DFT-HSE06 predicts that CaCoNiGe2 (I-4m2) (-3% biaxial strain in the (001) plane) has a computed Eg of 0.0 eV.
DFT (LDA) gives CGe10SiSn4 (P1) a computed Eg of 0.0 eV.
DFT-HSE06 predicts that Mg2PbSe2Te (Cmc2_1) has a computed Eg of 2.3 eV.
As measured, HfTiO4 (orthorhombic, Pbcn) has an optical gap of 3.42 eV (nanostructure, nanocrystalline sputtered film, allowed indirect transition, optical transmission). HSEsol gives HfTiO4 (Pm) a computed Eg of 3.9 eV.
DD-RSH-CAM predicts that CdK2O4Ti (I-4) has a computed Eg of 6.4 eV.
As measured, Mg2PN3 (Cmc21) has a band gap of 5.0 eV (powder, diffuse reflectance). DFT-PBEsol predicts that Mg2PN3 (Cmce) has a computed Eg of 3.1 eV.
HISS predicts that AlInPd2Ta2 (P-4m2) has a computed Eg of 0.7 eV.
HSE06+D3 predicts that Hf2S6Se4Sn3 (P3m1) has a computed Eg of 1.4 eV.
DFT-HSE06 predicts that Co4GeSiY2 (Amm2) (non-spin-polarized) has a computed Eg of 0.0 eV.
N12 gives Pb2SnHg2Se5 (R3m) a computed Eg of 0.0 eV.
In the lab, unstrained NiCo2S4 (spinel, Fd-3m) shows a band gap of 0 eV (metallic, no gap). DFT-r2SCAN predicts that NiCo2S4 (Fd-3m) (-3% biaxial strain in the (001) plane) has a computed Eg of 0.0 eV.
WC predicts that antifluorite potassium hexachlorostannate has a computed Eg of 2.4 eV.
DFT (LDA) gives WCl6 (P-31m) a computed Eg of 1.4 eV.
When In0.75Ga0.25P (P63mc) is measured, the band gap is 1.6 eV (nanostructure, 10 K, photoluminescence assigned to band-to-band emission). HSE06@PBE predicts that ordered In0.75Ga0.25P (Amm2) has a computed Eg of 1.3 eV.
DFT-HSE06 gives Zr3Ga3Al2 (Pmmm) (-0.75% biaxial strain in the (100) plane) a computed Eg of 0.0 eV.
r2SCAN+SOC predicts that AuCuIn8Ni2 (P422) has a computed Eg of 0.0 eV.
DFT-r2SCAN gives an isolated sheet of tin dioxide (SnO2) a computed Eg of 3.4 eV.
DFT-r2SCAN predicts that CNbZr (P-3m1) (at a pressure of 5 GPa) has a computed Eg of 0.0 eV.
r2SCAN-L predicts that Mg2CdO3 (P2/m) has a computed Eg of 2.0 eV.
DFT-HSE06 predicts that silver thioarsenate (Ag3AsS4) (Pmn2_1) (strained +6.75% in shear between [100] and [010]) has a computed Eg of 1.7 eV.
PBEsol+D3 gives O6Si2SrZn (R-3) (in the SrZnC2O6 lattice) a computed Eg of 4.4 eV.
vdW-DF-cx predicts that HgMg2S4Zn (I-42m) (strained +1.5% in shear between [100] and [001]) has a computed Eg of 1.9 eV.
In the lab, unstrained S (Fddd) shows a band gap of 2.65 eV (298 K). GW (G0W0 from PBEsol) predicts that rhombohedral S (R-3) (-0.75% biaxial strain in the (11-20) plane) has a computed Eg of 3.8 eV.
DFT-r2SCAN predicts that Cu2Ga4VZr (P4mm) (ε_[100] = +1.5%, uniaxial) has a computed Eg of 0.0 eV.
DFT (LDA) predicts that aluminum tetraoxycarbide (Al4CO4) (Cmc2_1) has a computed Eg of 3.9 eV.
DFT-PBEsol predicts that Zr4SnC2Se (P-6m2) has a computed Eg of 0.0 eV.
rVV10 predicts that C6H11NS5 (P1) has a computed Eg of 1.9 eV.
DFT-r2SCAN predicts that barium tetragermanate (BaGe4O9) (P321) (under biaxial strain of +0.8% in the (11-20) plane) has a computed Eg of 4.0 eV.
DFT-HSE06 predicts that GdSn3 (Pm-3m) (remark: not the ground state) has a computed Eg of 0.0 eV.
SCAN gives As2O10PTa (Fmmm) (at a pressure of 8 GPa) a computed Eg of 1.8 eV.
HSE06+D3(BJ) gives Cl2HfI4Zr (C2) (under biaxial strain of -2% in the (001) plane) (remark: doubtful) a computed Eg of 0.5 eV.
DD-r2SCANH predicts that C5FeO5 (C2/c) (at a pressure of 4 GPa) has a computed Eg of 6.2 eV.